Computed values

1. AlGa7B16 (P6/mmm): r2SCAN near-Fermi-level density of states (DOS, window half-width ≈ 0.4 eV) 0.147 states/eV per atom
2. lanthanum scandium oxide (P6̄m2): r2SCAN calculated E_gap 1.97 eV [expt.: LaScO3 (Pnma): band gap = 6.0 eV (onset of optical conductivity)]
3. filled skutterudite EuFe₄Sb₁₂, neutral antisite Fe on the Sb sublattice (Fe(Sb)), 34-atom cell, from the pure elements: r2SCAN (remark: not the ground state; doubtful) E_f 1.92 eV
4. MgScGaSe₄ (P222): LDA electron effective mass m* 0.32 m_e
5. Pd₃Te₄ (C2/m), substitutional Br impurity at the Te site (Br(Te)) (4-fold site), 1 in 16: HSE06 near-Fermi-level density of states (DOS, window half-width ≈ 0.4 eV) 0.418 states/eV per atom
6. Cd₂HgSSe₂ (112̄0) (P3m1), 4.3 Å film: vdW-DF-cx (remark: doubtful: it includes the strain energy of another functional's geometry) surface energy per unit area 0.34 J m-2
7. VTaC₂ (100) (C2/m), 6.5 Å film: PBEsol near-Fermi-level density of states (DOS, window half-width ≈ 0.2 eV) 0.517 states/eV per atom
8. Nb₂WSi₂ (P4/mbm): PBEsol near-Fermi-level density of states (DOS, window half-width ≈ 0.4 eV) 0.585 states/eV per atom, Hill shear modulus 132.1 GPa, E_VRH 331.9 GPa, elastic stiffness c11 412.5 GPa, elastic stiffness c12 153.8 GPa, elastic stiffness c13 154.7 GPa
9. AgZnInSe₃ (010) (Cm), 4.1 Å film: SevenNet-0 (machine-learned potential) surface energy per unit area 0.19 J m-2
10. NbWSi₂C₄ (112̄0) (P3m1), 7.8 Å film: r2SCAN+SOC vacuum work function 4.19 eV
11. HfSnO₄ (Pmn2₁), substitutional La impurity at the Hf site (La(Hf)), 1 in 4: r2SCAN (remark: doubtful: the moment doesn't fit the electron count, so bands are partly filled on this k-mesh) net spin magnetisation per cell 0.599 μB, largest on-site spin moment 0.104 μB
12. Ga₃BNAs₃ (Cm): HSE06 near-Fermi-level density of states (DOS, window half-width ≈ 0.2 eV) 0.026 states/eV per atom
13. CeNiAl₃Si (Cm): HSE06 cell volume per atom 16.8 Å^3/atom
14. Mg6Pt2Ag (P-3m1): PET-MAD-S 1.6 (machine-learned potential) E_form -0.51 eV/atom
15. Ru₂PtCuAl₂ (Cmmm), neutral antisite Al on the Cu sublattice (Al(Cu)), 24-atom cell, from the pure elements: HSE06 (remark: doubtful: it includes the strain energy of another functional's geometry) E_f -3.10 eV
16. strontia (101̄1) (P6₃/mmc), 9.0 Å film: PBEsol conduction band minimum below the vacuum level 2.68 eV [expt.: SrO (Fm-3m): electron affinity = 1 eV]
17. CsRbMgMnF₆ (Pmmm): PBEsol+DMFT largest long-lived d-shell local moment in the paramagnetic state 4.920 μB, maximum instantaneous local moment of a d shell 4.928 μB
18. infinite-layer CaCuO₂, substitutional N impurity at the O site (N(O)), 1 in 16: r2SCAN+D3(BJ) near-Fermi-level density of states (DOS, window half-width ≈ 0.4 eV) 0.302 states/eV per atom
19. HfRh₃B (Pm3̄m), neutral Rh vacancy (V(Rh)), 35-atom cell, from the pure elements: PBEsol E_f 0.49 eV
20. B2 TiCo (Pm-3m), Lu substituting for Ti, 1 in 16: PBEsol (remark: doubtful: two programs disagree under PBEsol) net spin magnetisation per cell 10.53 μB
21. Pd₄AuSn (C2/m): optPBE-vdW (remark: doubtful: it includes the strain energy of another functional's geometry) E_form -0.30 eV/atom
22. CaPtAs (112̄0) (P6̄m2), 4.2 Å film: r2SCAN near-Fermi-level density of states (DOS, window half-width ≈ 0.2 eV) 0.479 states/eV per atom
23. Co₂Cu₄AgAl (Pmm2): MACE-MPA-0 (machine-learned potential) (remark: doubtful: the cell and its end members may not have kept one structure) mixing energy relative to Co₂Cu₅Al and Co₂Ag₅Al in the Pmm2 structure 41.00 meV atom⁻¹
24. ruthenium diboride (Pmmn): TM (remark: doubtful: the average over energy may be far from the value at the Fermi level itself, and can even change the other way) near-Fermi-level density of states (DOS, window half-width ≈ 0.4 eV) 0.256 states/eV per atom